DFT results

| crystal | space group | theory | remark | result | observed |
|---|---|---|---|---|---|
| Mn2WO6 | P6322 | r2SCAN+U+rVV10 | - | E_form -2.03 eV per atom | - |
| thallium chromium oxide (Tl4Cr8O25) | P1 | r2SCAN+U | - | crystallographic density D_x 4.63 g/cm^3; E_hull (compound itself excluded from the hull) 33 meV atom⁻¹ | - |
| lithium magnesium bromide (Li2MgBr4) | I-42m | r2SCAN meta-GGA | - | magnetic moment 0.00 μB per atom | - |
| BaSrTi2Se6 | C2 | r2SCAN meta-GGA | - | crystallographic density D_x 5.07 g/cm^3; E_hull (compound itself excluded from the hull) 55 meV atom⁻¹; energy of cohesion 4.53 eV per atom; electronic DOS g(E_F) 0.02 per eV per atom | - |
| barium nickel oxide (Ba3Ni4O12) | P-6m2 | r2SCAN meta-GGA | - | crystallographic density D_x 5.27 g/cm^3; E_hull (compound itself excluded from the hull) 135 meV atom⁻¹; energy of cohesion 4.65 eV per atom; electronic DOS g(E_F) 0.46 per eV per atom | - |
| Ni6Ge2P | P-6 | r2SCAN meta-GGA | - | magnetic moment 0.00 μB per atom | - |
| Rb2MnCl4 | I4/mmm | r2SCAN+U fit to orders, Monte Carlo | - | Néel temperature from energy mapping 43 K | Néel temperature = 57 K |
| rubidium silver sulfide (RbAgS) | Cmcm | r2SCAN meta-GGA | - | volume per atom 29.6 A^3/atom | - |
| lithium iron oxide (Li9Fe5O14) | P1 | r2SCAN+U | - | crystallographic density D_x 3.13 g/cm^3; E_hull (compound itself excluded from the hull) 94 meV atom⁻¹ | - |
| scandium zirconium chloride (Sc2ZrCl4) | P2_1/m | HSE06 hybrid DFT | - | calculated lowest direct bandgap 0.66 eV | - |
| WMnB2 | I-4m2 | r2SCAN meta-GGA | the magnetic order is undecided | magnetic moment 0.00 μB per atom | - |
| Co2TaSn | Fm-3m | r2SCAN meta-GGA | - | crystallographic density D_x 11.93 g/cm^3; E_hull (compound itself excluded from the hull) 88 meV atom⁻¹; energy of cohesion 5.27 eV per atom; electronic DOS g(E_F) 0.25 per eV per atom | - |
| YCuS2 | P21/c | r2SCAN meta-GGA | - | magnetic moment 0.00 μB per atom | - |
| cesium rubidium mercury fluoride (Cs2RbHgF5) | Amm2 | r2SCAN meta-GGA | - | volume per atom 23.1 A^3/atom | - |
| CrWI6 | R3 | r2SCAN+rVV10, averaged at 300 K | - | ⟨m_h*⟩ 2.05 mₑ | - |
| lead lutetium osmium oxide (Pb2LuOsO6) | P2_1/c | r2SCAN meta-GGA | - | E_form -1.88 eV per atom | - |
| Pd(CN)2 | Cmmm | HSEsol | - | calculated lowest direct bandgap 5.07 eV; crystallographic density D_x 2.60 g/cm^3; E_hull (compound itself excluded from the hull) 361 meV atom⁻¹ | - |
| Lu4Ir7Ge4B2 | I4/mmm | GGA-PBE | - | calculated bandgap 0.00 eV | - |
| RuSbAs | P21/c | r2SCAN meta-GGA | - | calculated bandgap 0.35 eV | - |
| potassium aluminum oxide (KAl9O14) | P2_1/c | r2SCAN meta-GGA | - | crystallographic density D_x 3.24 g/cm^3; E_hull (compound itself excluded from the hull) 15 meV atom⁻¹; energy of cohesion 6.26 eV per atom | - |
| Li2CeN2 | P-3m1 | r2SCAN meta-GGA | - | crystallographic density D_x 5.02 g/cm^3; E_hull (compound itself excluded from the hull) -145 meV atom⁻¹; energy of cohesion 4.46 eV per atom | - |
| YPd2In | Fm-3m | r2SCAN meta-GGA | - | crystallographic density D_x 8.99 g/cm^3; E_hull (compound itself excluded from the hull) 10 meV atom⁻¹; energy of cohesion 4.55 eV per atom; electronic DOS g(E_F) 0.48 per eV per atom | - |
| Lu2Os3Al intermetallic | P6_3/mmc | r2SCAN meta-GGA | - | calculated bandgap 0.00 eV | - |
| BeB2S4 | I-4 | r2SCAN meta-GGA | - | crystallographic density D_x 2.66 g/cm^3; energy of cohesion 4.67 eV per atom | - |
| alpha-NaFeO2-type KBiSe2 | - | HSE06 hybrid DFT | - | calculated lowest direct bandgap 2.11 eV | KBiSe2 (alloy, Fm-3m): band gap = 0.84 eV (diffuse reflectance) |
| iron vanadium oxide (Fe2VO5) | Cmc2_1 | r2SCAN+U | - | E_form -1.94 eV per atom | - |
| Ag4WO4 | F-43m | r2SCAN meta-GGA | - | magnetic moment 0.00 μB per atom | - |
| copper aluminum chromium selenide (CuAlCr2Se4) | I-4 | r2SCAN+rVV10 | - | crystallographic density D_x 4.68 g/cm^3; E_hull (compound itself excluded from the hull) 197 meV atom⁻¹; energy of cohesion 3.85 eV per atom; electronic DOS g(E_F) 0.38 per eV per atom | - |
| rubidium thorium iodide (Rb2ThI6) | Fm-3m | r2SCAN+rVV10 | - | magnetic moment 0.00 μB per atom | - |
| manganese molybdenum chloride (MnMoCl6) | R-3 | r2SCAN+U | - | E_form -1.23 eV per atom | - |
| calcium carbonate | P-1 | r2SCAN+rVV10 | - | crystallographic density D_x 2.83 g/cm^3; E_hull (compound itself excluded from the hull) 13 meV atom⁻¹; energy of cohesion 6.16 eV per atom | CaCO3 (R-3c): cohesive energy = 2850 kJ/mol (standard enthalpy of atomization); CaCO3 (calcite (Iceland spar), R-3c): density = 2.7 g/cm³ (290 K) |
| calcium magnesium sulfide (CaMgS2) | R-3m | HSE06 hybrid DFT | - | calculated bandgap 3.78 eV | - |